DFT results

PBE predicts that the Ti(V) defect (5-fold site) in AlVC₂ in P3m1, no. 156 (ε_biaxial = +2%, strain plane (0001) in the ordered-cell basis, doping level 1/8) (remark: doubtful: it includes the strain energy of another functional's geometry) has a substitution energy of -0.55 eV.
LAK predicts that a nanosheet of GeBiSbTe₄ in R3m, no. 160 (2-layer) (remark: doubtful) has an electron affinity of 5.08 eV.
PBE predicts that In2AlP3 in P3m1 has a unit cell dimension a of 4.106 angstrom and a cell parameter along the c axis of 10.07 angstrom.
HSE06@PBE gives a sheet of alpha-GeSe in Pnma (1 layer) a calculated band gap E_g of 1.75 eV. Experimentally, GeSe (Pnma) has a band gap of 1.26 eV (nanostructure, 4 layers, diffuse reflectance).
HSE06 gives the O(C) defect in a sheet of C (1 in every 32 substituted) an electron affinity of 3.48 eV.
PBEsol gives Hg₂Zn₄Se₃Te₃ in P3m1, no. 156 a unit cell dimension a of 4.232 angstrom and a cell parameter along the c axis of 21.00 angstrom.
PBEsol gives Hf₂N₂Se in P3̄m1, no. 164 a ΔH_f of -1.80 eV/atom.
PBEsol gives the W(Ge)× defect in W₅Ge₃ in P6₃/mcm, no. 193 (32-atom host supercell) an avg. 1NN radial relaxation around the defect (+ outward, − inward) of -0.013 angstrom and a largest atomic shift in the host crystal of 0.177 angstrom.